DFT results

N12 gives HgCuAgGeSe₄ (Ama2, no. 40) a calculated energy gap of 0.00 eV.
r2SCAN+rVV10 gives AlPtLaO₆ (P312, no. 149) (under biaxial strain of -3% in the (101̄0) plane) a calculated energy gap of 0.00 eV.
PBEsol gives CaRu4Sb12 (Im-3) a calculated energy gap of 0.00 eV.
LDA predicts that Na2PdS2 (Cmc21) has a calculated energy gap of 0.87 eV.
PBEsol gives Pb₂SnTeO₄Br₂ (Amm2, no. 38) a calculated energy gap of 1.18 eV.
HSE06 gives In₄AuAgYb₂ (Amm2, no. 38) (uniaxially strained by -1.5% along [010]) a calculated energy gap of 0.00 eV.
rVV10 predicts that C₄H₆N₂S₂Pb (Pmmn, no. 59) has a calculated energy gap of 2.33 eV.
LDA predicts that wurtzite InAs (P6₃mc, no. 186) (under biaxial strain of +0.8% in the (101̄0) plane) has a calculated energy gap of 0.00 eV. Measurements on InAs (wurtzite, P63mc) find a band gap of 0.44 eV (nanostructure, 300 K, polarized photocurrent spectroscopy).